Simulation summary

formula & symmetry & expt. & method & wavenumber of the lowest-lying optical phonon at the Brillouin zone centre (negative if imaginary) [cm⁻¹] & ρph(300 K) in the ab plane [uOhm cm] & phonon resistivity ρph parallel to c at T = 300 K [uOhm cm] & electron-phonon coupling constant λ & electronic MFP λe (T = 300 K) [nm] \\
\hline
kotulskite (PdTe) & P63/mmc & resistivity = 61.7 μΩ cm (NiAs-type hexagonal, single crystal, 300 K, four-probe resistivity), electron–phonon coupling constant = 0.7 (polycrystal, by McMillan's formula, McMillan formula from Tc and a Debye temperature of 200 K) & PBEsol & 76.27 & 28.52 & 18.82 & 0.814 & 5.085 \\